First-principles data

formula	space group	method	volume per atom [A^3/atom]	expt.
zinc-blende CdTe	F-43m	HSE06	35.5	volume 34.01 Å³/atom (diffraction)
MgHg2	P4/nmm	r²SCAN	22.7	MgHg2 (I4/mmm): volume 21.60 Å³/atom (diffraction)